Formula & Symmetry & Case & Method & Remark & Result & experimental value \\
\hline
Ga$_{6}$O & No. 166 & - & MACE-MPA-0 (machine-learned potential) & - & wavenumber of the lowest-lying optical phonon at the Brillouin zone centre (negative if imaginary) 63.56 cm-1 & - \\
TaNb4CrN6 & P3m1 & +1.6% uniaxial strain along [11-20], other dimensions held & vdW-DF-cx & - & near-Fermi-level density of states (DOS, window half-width ≈ 0.4 eV) 0.305 states/eV per atom; energy relative to the unstrained structure 4.922 meV atom⁻¹; uniaxial stress (+ tensile, − compressive) 9.329 GPa & - \\
RuRh & C2 & +0.5% biaxial strain in the (010) plane & r2SCAN meta-GGA & - & near-Fermi-level density of states (DOS, window half-width ≈ 0.2 eV) 0.942 states/eV per atom; energy relative to the unstrained structure 1.206 meV atom⁻¹; mean in-plane stress σ$_{∥}$ (positive = tensile) 3.073 GPa & - \\
TiTaNb$_{5}$N$_{7}$ & No. 107 & sheared by +1.2% between the [001] and [100] axes & r2SCAN meta-GGA & - & near-Fermi-level density of states (DOS, window half-width ≈ 0.4 eV) 0.429 states/eV per atom & - \\
ordered W$_{0.5}$Mo$_{0.5}$N & No. 25 & under uniaxial strain of -1% in the [100] direction & revTPSS & - & ⟨v$_{F}$⟩ 5.414 10⁵ m/s & - \\
YInN2 & R-3m & - & GW (G0W0@PBE) & - & calculated direct gap E$_{g}$,dir 2.597 eV & - \\
YSc$_{2}$N$_{3}$ & No. 164 & [0001] axis strained by +2%, remaining dimensions unchanged & DFT (PBEsol) & doubtful: the k-mesh, or the interpolation on it, may be too coarse; without LO-TO splitting & highest optical phonon frequency at Γ 596 cm-1 & - \\
NbMo & No. 65 & sheared by +3.6% between the [010] and [001] axes & RPBE & - & near-Fermi-level density of states (DOS, window half-width ≈ 0.2 eV) 0.627 states/eV per atom; ⟨v$_{F}$⟩ 7.580 10⁵ m/s & - \\
mercuric sulfate & No. 216 & - & DFT (PBEsol) & - & average volume per atom 24.9 Å^3/atom & HgSO4 (Pmn21): volume 12.65 Å³/atom (diffraction) \\
BaPbSn$_{2}$O$_{6}$ & No. 123 & - & DFT (PBEsol) & - & lattice parameter a 4.107 angstrom; c-axis lattice parameter 8.204 angstrom; crystallographic density D$_{x}$ 8.136 g/cm^3; mean nearest-neighbour (NN) spacing 2.216 angstrom; shortest Ba nearest-neighbour distance 2.904 angstrom; distance from Ba to its farthest first-shell neighbor 2.919 angstrom & - \\
chromium monophosphide & No. 194 & - & PET-OMat-S (machine-learned potential) & - & E$_{form}$ -0.51 eV atom⁻¹ & CrP (Pnma): formation enthalpy -106.7 kJ/mol, or -0.5529 eV/atom (298 K, relative to red phosphorus) \\
ordered Hf$_{0.5}$Zr$_{0.5}$ & No. 166 & - & SevenNet-l3i5 (machine-learned potential) & - & average volume per atom 23.0 Å^3/atom & - \\
CuInSn & No. 156 & - & PET-OMat-S (machine-learned potential) & - & elastic tensor component C$_{44}$ 17.17 GPa; ν$_{H}$ 0.444; polycrystalline P-wave velocity 2.777 km/s; polycrystalline transverse sound velocity 0.884 km/s; Debye temperature from elastic wave velocities 107.2 K & - \\
tetragonal perovskite BTO & - & - & AM05 & doubtful & hole eff. mass (directional harmonic avg.) 1.206 mₑ & - \\
RuCrCN & No. 160 & under an applied pressure of 5 GPa & DFT (PBE) & - & average volume per atom 9.5 Å^3/atom & - \\
GaB3N3As & Pmm2 & - & PBE+D3(BJ) & - & crystallographic density D$_{x}$ 2.550 g/cm^3; mean nearest-neighbour (NN) spacing 1.519 angstrom; lattice parameter a 2.590 angstrom; lattice constant b 6.762 angstrom; c-axis lattice parameter 8.146 angstrom; average first-shell bond length around the Ga site 1.960 angstrom & - \\
In2SeS & Pm & +2.4% biaxial strain in the (001) plane, other dimensions held & HSE06@PBE & - & calculated E$_{gap}$ 0.76 eV & - \\
Zn$_{6}$STe$_{5}$ & No. 115 & - & DFT-LDA & - & electron effective mass 0.08 mₑ & - \\
TaW & Cmmm & - & DFT (PBE) & - & near-Fermi-level density of states (DOS, window half-width ≈ 0.2 eV) 0.759 states/eV per atom; ⟨v$_{F}$⟩ 6.318 10⁵ m/s; energy relative to the Amm2 phase 8.40 meV atom⁻¹ & - \\
hafnium orthosilicate & No. 187 & +2% (10$\bar{1}$0) biaxial strain & r2SCAN meta-GGA & - & average volume per atom 23.2 Å^3/atom & unstrained HfSiO4 (I41/amd): volume 10.73 Å³/atom (diffraction) \\
tungsten telluride & - & ultrathin sheet, +0.8% in-plane uniaxial strain perpendicular to the shortest lattice vector & DFT (PBEsol) & - & mean nearest-neighbour (NN) spacing 2.708 angstrom; thickness d from the bottommost to the topmost atom 3.612 angstrom; shortest W nearest-neighbour distance 2.708 angstrom; distance from W to its farthest first-shell neighbor 2.714 angstrom; in-plane lateral strain -0.114 % & - \\
ordered Hf$_{0.75}$Zr$_{0.25}$S$_{2}$ & No. 115 & - & SevenNet-0 (machine-learned potential) & - & wavenumber of the lowest-lying optical phonon at the Brillouin zone centre (negative if imaginary) 16.86 cm-1 & - \\
InSn & No. 67 & -1.5% (100) biaxial strain & PET-MAD-S 1.6 (machine-learned potential) & - & average volume per atom 26.5 Å^3/atom & - \\
SnSiO4 & P2 & +2.4% biaxial strain in the (100) plane & vdW-DF-cx & - & hole eff. mass (directional harmonic avg.) 3.972 mₑ & - \\